{"compound": "Pd7SnSb2As2", "space_group": "I4/mmm", "method": "r2SCAN", "mean atomic volume [A^3/atom]": 19.4}
{"compound": "CaSc6Se8", "space_group": "Fm-3m", "method": "r2SCAN", "mean atomic volume [A^3/atom]": 21.9}
{"compound": "Co2GeF8", "space_group": "P-1", "method": "r2SCAN+U", "mean atomic volume [A^3/atom]": 11.5}
{"compound": "CuAl2O4", "space_group": "Fd-3m", "method": "r2SCAN", "mean atomic volume [A^3/atom]": 9.4, "experiment": "volume 9.40 Å³/atom (diffraction)"}